DFT results

Task: estimate the DFT-HSE06 result for Mg₂NbPd₃Sb₃ (space group Cc, no. 9).
Answer: calculated bandgap energy 0.70 eV

Task: estimate the DFT-HSE06 result for CsSrRhF6 (space group Imma).
Answer: calculated bandgap energy 3.35 eV

Task: estimate the DFT-HSE06 result for Be₂Cl₈CsY (space group R-3, no. 148).
Answer: calculated bandgap energy 5.38 eV

Task: estimate the DFT-HSE06 result for Ca₃Cu₂I₂O₄ (space group I4/mmm, no. 139).
Answer: calculated bandgap energy 2.18 eV

Task: estimate the DFT-HSE06 result for zinc aluminum selenide (space group Pm, no. 6).
Answer: calculated bandgap energy 2.15 eV
Experiment gives ZnAl2Se4 (I-4) a band gap of 3.52 eV (13 K, optical energy gap).

Task: estimate the DFT-HSE06 result for NaBaCrH6 (space group F-43m).
Answer: calculated bandgap energy 4.80 eV

Q: What does DFT-HSE06 give for C11H10N2 (space group P-1)?
A: The calculated bandgap energy is 4.37 eV.

Task: estimate the DFT-HSE06 result for Cr2Se3 (space group R-3m).
Answer: calculated bandgap energy 0.48 eV

Task: estimate the DFT-HSE06 result for rubidium tetrafluoromanganate(II) (space group I4/mmm, no. 139).
Answer: calculated bandgap energy 4.94 eV

Task: estimate the DFT-HSE06 result for F₄H₂Sr (space group Fddd, no. 70).
Answer: calculated bandgap energy 9.78 eV

Task: estimate the DFT-r2SCAN result for CaYAu2In4 (space group Amm2).
Answer: calculated bandgap energy 0.00 eV

Task: estimate the DFT-HSE06 result for In₇Te₁₀ (space group R32, no. 155).
Answer: calculated bandgap energy 1.72 eV

Task: estimate the DFT-HSE06 result for K3Y(BO3)2 (space group Pnnm).
Answer: calculated bandgap energy 4.87 eV

Task: estimate the DFT-r2SCAN result for H₅Mg₂Ni₂ (space group P4/mmm, no. 123).
Answer: calculated bandgap energy 0.00 eV

Task: estimate the DFT-HSE06 result for CuF₆Li (space group C2/c, no. 15).
Answer: calculated bandgap energy 2.26 eV

Task: estimate the DFT-r2SCAN result for F₈H₂K₂Rh (space group P2₁/c, no. 14).
Answer: calculated bandgap energy 0.76 eV

Task: estimate the DFT-HSE06 result for As₄BaSr (space group Pm, no. 6).
Answer: calculated bandgap energy 0.00 eV

Q: What does DFT-HSE06 give for Cs₃O₈P₂Sm (space group P-3m1, no. 164) (remark: 4f levels left out)?
A: The calculated bandgap energy is 6.44 eV.

Task: estimate the DFT-HSE06 result for Sr2AlMoO6 (space group I4/mmm).
Answer: calculated bandgap energy 1.31 eV

Q: What does DFT-HSE06 give for CrFO₄S (space group P-1, no. 2)?
A: The calculated bandgap energy is 4.78 eV.

Task: estimate the DFT-HSE06 result for C12H11N3O2 (space group P-1).
Answer: calculated bandgap energy 3.61 eV

Q: What does DFT-HSE06 give for LaRhO3 (space group Pnma)?
A: The calculated bandgap energy is 2.13 eV.
Experimentally, it has a band gap of 1.35 eV.

Q: What does DFT-HSE06 give for hafnium trichloride (space group P6₃/mcm, no. 193)?
A: The calculated bandgap energy is 0.00 eV.

Task: estimate the DFT-r2SCAN result for PrCuSi (space group P63/mmc) (remark: 4f levels left out).
Answer: calculated bandgap energy 0.00 eV